DFT results

With PBE, we obtain for hexagonal HfSiC₂ in P6₃mc (+1.6% (0001) biaxial strain, out-of-plane dimension fixed) a strain energy Es of 6.728 meV/atom and an average in-plane stress (tensile positive) of 5.545 GPa.
In experiments on AgZn (phase not stated), the formation enthalpy is -14.2 kJ/mol (298 K). With PBE, we obtain for tetragonal AgZn in P4/mmm (input structure: Cmmm, No. 65) (remark: doubtful: it includes the strain energy of another functional's geometry) an E_f of -0.02 eV per atom.
With PET-OMAD-S (machine-learned potential), we obtain for rhombohedral Au₃AgSn₄ in R3 ((0001) in-plane biaxial strain of +1%) a strain energy Es of 1.127 meV/atom and an average in-plane stress (tensile positive) of 0.797 GPa.
With SevenNet-l3i5+D3(BJ) (machine-learned potential), we obtain for Si2N2O in Cmc21 (+1% biaxial strain in the (001) plane) a strain energy Es of 2.303 meV/atom and an average in-plane stress (tensile positive) of 3.118 GPa.
Measurements on unstrained WMoSe4 (alloy, P63/mmc) find a smallest direct gap of 1.56 eV (optical absorption at room temperature). Calculations on WMoSe4 in P-6m2 (+2.4% biaxial strain in the (0001) plane, other dimensions held) with PBE+D3(BJ) yield a calculated direct gap Eg,dir of 1.108 eV.
With PBEsol, we obtain for Hf3Nb3C2N4 in C2/m (C2/m order with 50% unlike pairs) a density of electronic states g(E) within roughly 0.4 eV on either side of the Fermi level of 0.338 states/eV per atom.
Calculations on 1T-VSe2 in P-3m1 (on the lattice of PtSe2) with LDA (VWN) yield a net magnetic moment μ of 0.42 μ_B/atom.
When SiC (P63mc) is measured, the formation enthalpy is -65.2 kJ/mol (6H, 298 K). With r²SCAN, we obtain for moissanite-6H (silicon carbide) (relaxed from P63mc) (remark: doubtful: it includes the strain energy of another functional's geometry) an E_f of -0.36 eV per atom.
Calculations on Ruddlesden-Popper Sr2SnO4 in I4/mmm (-0.8% biaxial strain in the (110) plane) with PBEsol yield a strain energy Es of 1.539 meV/atom and an average in-plane stress (tensile positive) of -1.911 GPa.
With PBEsol, we obtain for InAlO3 in R3c a CBM effective mass of 0.28 m_0.
Experimentally, CoFe (Pm-3m) has an ordered moment of 2.9 μB (for Fe, ordered alloy, neutron diffraction and magnetometer). Calculations on B2 CoFe in Pm3̄m with r²SCAN yield a density of electronic states g(E) within roughly 0.2 eV on either side of the Fermi level of 0.373 states/eV per atom, a ⟨vF⟩ of 6.296 10⁵ m/s, a near-EF spin polarization of -31.48 % and a highest spin magnetic moment among all atomic sites of 2.997 μB.
Calculations on orthorhombic Ga₃N₂As in Imm2 with PBEsol (remark: doubtful) yield a density of electronic states g(E) within roughly 0.2 eV on either side of the Fermi level of 0.051 states/eV per atom.